Formula & Space group & System & Theory & Remark & Volume [Å³ per atom] & experiment \\
\hline
tetragonal BaTiO3 & P4mm & - & SevenNet-l3i5 (machine-learned potential) & - & 13 & volume 12.86 Å³/atom (diffraction) \\
Bi2Se2Te & I-4m2 & - & DFT (PBEsol) & - & 35 & Bi2Se2Te (R-3m): volume 29.43 Å³/atom (diffraction) \\
NaCl-type lanthanum monosulfide & - & -1% equibiaxial strain in (001) & PET-OMat-S (machine-learned potential) & - & 25 & unstrained LaS (Fm-3m): volume 25.08 Å³/atom (diffraction) \\
Pt5PdGe2Si & Amm2 & - & PET-OMat-S (machine-learned potential) & - & 15 & - \\
Ge2VBiS5 & P3m1 & at 1.5 GPa & rVV10 & - & 21 & - \\
Li4CaB2O6 & Pnnm & - & DFT (PBE) & - & 10 & - \\
CoZnTe2 & P-3m1 & uniaxial strain ε = -1.5% along [11-20] & DFT (PBEsol) & - & 20 & - \\
ordered Ga0.5Al0.5P & P-4m2 & - & DFT (LDA) & - & 20 & - \\
Hf3GeO8 & Cmmm & - & DFT (r2SCAN) & - & 10 & - \\
HgMg5Se2Te4 & P3m1 & - & DFT (PBEsol) & - & 31 & - \\
Al2In2BiAs2Sb & Pmm2 & uniaxial strain ε = -2% along [010] & PBE+D3 & - & 29 & - \\
zinc-blende cadmium selenide & - & at a pressure of 4 GPa & DFT (PBE) & - & 27 & CdSe (P63mc) at ambient pressure: volume 28.05 Å³/atom (diffraction) \\
Pd4Ni3 & R-3m & +1% equibiaxial strain in (0001) & DFT (PBEsol) & - & 13 & - \\
PtNiAl3 & P3m1 & - & DFT (PBE) & - & 15 & - \\
Si3CO8 & C2 & -0.75% equibiaxial strain in (001) & MACE-MPA-0 (machine-learned potential) & - & 12 & - \\
HfZrTi2O8 & P2 & - & MACE-MPA-0 (machine-learned potential) & - & 12 & - \\
Cd3Be3SSe5 & P3m1 & -3% biaxial strain in the (0001) plane & DFT (PBE) & - & 22 & - \\
Zn7S4Se3 & R3m & -0.8% equibiaxial strain in (0001) & Stillinger-Weber (force field) & - & 21 & - \\
ordered Ta2.5Nb0.5Sb & P-4m2 & -2% equibiaxial strain in (001) & DFT (PBE) & - & 18 & - \\
KLiH2O2 & P-4m2 & - & MACE-MPA-0 (machine-learned potential) & doubtful: it relaxed to a cell whose proportions differ from the given one's by over 8% & 14 & - \\
ordered InP0.5As0.5 & Pmn21 & - & PET-OMat-S (machine-learned potential) & - & 28 & - \\
LaMnSi2 & Cmcm & - & DFT (PBEsol) & - & 18 & volume 18.86 Å³/atom (293 K, diffraction) \\
ordered SnS0.5Se1.5 & C2 & - & DFT (PBE) & doubtful: it relaxed to a cell whose proportions differ from the given one's by over 8% & 34 & - \\
CuBiBr4 & R-3m & - & MS2 & - & 28 & - \\
NiAuAg2In2 & P3m1 & - & SevenNet-0 (machine-learned potential) & - & 18 & - \\
ordered Hf0.5Zr0.5C & R-3m & +1.6% equibiaxial strain in (11-20) & PET-OMAD-S (machine-learned potential) & - & 13 & - \\
cristobalite-type boron phosphate & I-4 & uniaxial strain ε = -0.5% along [100] & DFT (PBE) & - & 11 & unstrained BPO4 (I-4): volume 10.38 Å³/atom (diffraction) \\
α-silicon nitride & - & - & DFT (PBEsol) & - & 11 & volume 10.49 Å³/atom (diffraction) \\
MgHg3S2Se2 & Amm2 & - & DFT (PBEsol) & - & 26 & - \\
Ag5CuSb2 & Pm & - & PBE+D3(BJ) & - & 18 & - \\
Cd7Pb & P4/mmm & - & MACE-MPA-0 (machine-learned potential) & - & 24 & - \\
NaLuS2 & R-3m & - & PET-OMat-S (machine-learned potential) & - & 22 & volume 21.49 Å³/atom (293 K, diffraction) \\